- alpha-GeS: optB86b-vdW volume 21 Å3/atom; vs lab value: volume 20.48 Å³/atom (diffraction)
- BaCuSeF [#129]: r2SCAN+rVV10 volume 20 Å3/atom
- LiCeO2 [#14]: r²SCAN volume 13 Å3/atom
- ZrTa2C3 [#164]: r²SCAN volume 12 Å3/atom